DFT results

PBEsol run on cubic MnZn3 (Pm-3m) (remark: not the ground state) finished: ρ_calc = 8.051 g/cc, mean nearest-neighbour distance = 2.636 Å, unit cell dimension a = 3.727 Å, average Zn-site bond length (12 nearest neighbors) = 2.636 Å; vs expt.: a = 3.86 Å (diffraction)
revPBE run on fcc zirconium finished: density of states within about 0.2 eV of the Fermi energy = 1.554 states/eV per atom, Fermi-surface average of v_F = 4.653 10⁵ m/s
PET-MAD-S 1.6 (machine-learned potential) run on orthorhombic TiNbSi4 (F222) finished: average volume per atom = 14.2 Å³/atom
PBE run on Zn3Ga (Immm) finished: unit cell dimension a = 2.610 Å, unit cell dimension b = 4.985 Å, unit-cell edge length c = 10.17 Å, ρ_calc = 6.675 g/cc, mean nearest-neighbour distance = 2.610 Å, shortest bond length from Ga to its first coordination sphere = 2.610 Å
PBEsol run on InAl2Sb3 (P3m1) finished: harmonic average of the effective mass of holes over crystal directions = 0.113 m₀, modulus of rigidity (Hill average) = 25.81 GPa, modulus of elasticity (Hill average) = 66.04 GPa, c11 = 88.86 GPa, c12 = 32.69 GPa
vdW-DF-cx run on monoclinic ordered Zr0.5Ti0.5O2 (Pc) finished: calculated band gap = 2.92 eV; vs expt.: Zr0.5Ti0.5O2 (alloy, Pbcn): band gap = 3.65 eV (diffuse reflectance at room temperature)
SCAN run on Zr4Cr2C3N3 (P4mm), spins alternating (100) planes finished: density of states within about 0.4 eV of the Fermi energy = 0.185 states/eV per atom, spin polarization near the Fermi level = 7.91 %, largest atomic spin magnetic moment = 2.603 μB, total energy with respect to the ferromagnetically initialized calculation = -794.1 meV per Cr atom
PBE run on cubic ordered Al0.25Ga0.75Sb (P-43m), (110) biaxial strain, ε = -2.4% finished: ρ_calc = 5.165 g/cc, mean nearest-neighbour distance = 2.649 Å, shortest bond length from Sb to its first coordination sphere = 2.648 Å, maximum distance from Sb to its first-shell neighbors = 2.680 Å, relative change in the (110) interplanar spacing = 1.529 %
MACE-MPA-0 (machine-learned potential) run on orthorhombic Sr2CaTi3O9 (Cmmm), [010] axis strained uniaxially by -2% finished: elastic strain energy = 4.057 meV atom⁻¹, longitudinal stress in uniaxial tension (+) or compression (−) = -5.383 GPa
LDA run on In3AlSb3As (Pmmm) finished: calculated band gap = 0.00 eV
PBEsol run on MgScGaC2 (P-4m2) (remark: without LO-TO splitting) finished: top zone-centre optical mode = 532 1/cm
PBE run on rhombohedral ordered Ga0.5Al1.5S3 (R3), (0001) biaxial strain, ε = +0.8% finished: calculated band gap = 1.88 eV
HSE06 run on TiNbO4 (P-4m2) finished: largest atomic spin magnetic moment = 0.581 μB
PBEsol run on orthorhombic NbCoCu (Imma), [001] axis strained uniaxially by +1.2% finished: unit cell dimension a = 4.643 Å, unit cell dimension b = 4.832 Å, unit-cell edge length c = 6.836 Å, ρ_calc = 9.328 g/cc, mean nearest-neighbour distance = 2.490 Å, shortest bond length from Cu to its first coordination sphere = 2.322 Å
PBEsol run on tetragonal In5AlP6 (P-4m2), pressurized to 6 GPa finished: average volume per atom = 22.8 Å³/atom
LDA run on monoclinic manganese(II) iodide (C2/m), [010] axis strained uniaxially by +2.4% (remark: doubtful) finished: CBM effective mass = 1.38 m₀
MACE-MPA-0 (machine-learned potential) run on hexagonal Tl3I2Br (P-6m2) finished: modulus of rigidity (Hill average) = 5.26 GPa, modulus of elasticity (Hill average) = 13.99 GPa, c11 = 17.07 GPa, c12 = 10.95 GPa, c13 = 10.65 GPa, c33 = 26.23 GPa
PBE+U run on monoclinic CsV2F7 (C2/c) finished: largest atomic spin magnetic moment = 1.900 μB
PBE+D3(BJ) run on monoclinic ordered W0.5Mo0.5O2 (Cm), pressurized to 1 GPa (remark: doubtful) finished: CBM effective mass = 0.65 m₀
PBEsol run on tetragonal MnFePtNi (P4mm) finished: unit cell dimension a = 2.685 Å, unit-cell edge length c = 6.983 Å, ρ_calc = 12.02 g/cc, mean nearest-neighbour distance = 2.527 Å, shortest bond length from Ni to its first coordination sphere = 2.476 Å, maximum distance from Ni to its first-shell neighbors = 2.685 Å
PBE run on monoclinic Ga5AlAs6 (Cm), (001) biaxial strain, ε = +0.75% finished: average volume per atom = 24.2 Å³/atom
PET-OMat-S (machine-learned potential) run on monoclinic Ta5NbN6 (Cm), (010) biaxial strain, ε = -0.5% finished: average volume per atom = 11.5 Å³/atom
r2SCAN run on Tl3Ge (P63/mmc), on the lattice of Tl3Pb finished: calculated band gap = 0.00 eV
SevenNet-l3i5 (machine-learned potential) run on tetragonal ZrMoO5 (I4mm), pressurized to 4 GPa finished: average volume per atom = 19.5 Å³/atom
PET-OMat-S (machine-learned potential) run on monoclinic AlScTa2O8 (P2) finished: average volume per atom = 11.1 Å³/atom
r2SCAN run on orthorhombic ordered Ge0.5Si0.5O2 (C222_1), (010) biaxial strain, ε = +1% finished: average volume per atom = 14.6 Å³/atom
HSE03 run on tetragonal KTi2TaO6 (P4mm) (remark: not the ground state) finished: magnetization M = 0.19 μB per atom
PBE run on monoclinic ordered Sn0.25Ge0.5Si0.25O2 (C2) finished: harmonic average of the effective mass of holes over crystal directions = 3.172 m₀
PET-OMat-S (machine-learned potential) run on orthorhombic LiCo4Au2Cd (Pmmm) finished: lowest ω_opt(Γ) (< 0 if imaginary) = -48.74 1/cm
PBEsol run on trigonal ordered In0.5Ga0.5N (P3m1) finished: average volume per atom = 13.4 Å³/atom
PET-OMat-S (machine-learned potential) run on Ti3PtSi4 (Pm) finished: average volume per atom = 15.0 Å³/atom
MS2 run on monoclinic ordered Ga0.75Al0.25P (Cm), (010) biaxial strain, ε = -2% finished: harmonic average of the effective mass of holes over crystal directions = 0.286 m₀